Q: What does r2SCAN meta-GGA give for GdZnAl in No. 186?
A: The volume is 21.1 Å³ per atom.

Task: estimate the r2SCAN meta-GGA result for Rb3Pd2H3 in No. 139.
Answer: density 4.27 g/cm³, energy above competing phases 31 meV/atom and cohesive energy 2.43 eV/atom

Task: estimate the r²SCAN+rVV10 result for CrHfF6 in No. 139.
Answer: density 4.19 g/cm³, energy above competing phases 94 meV/atom and cohesive energy 5.49 eV/atom

Measurements on K2NaCrF6 (Fm-3m) find a volume of 14.17 Å³/atom (293 K, diffraction).
Q: What does r²SCAN+U give for K2NaCrF6 in P4/mmm?
A: The volume is 14.1 Å³ per atom.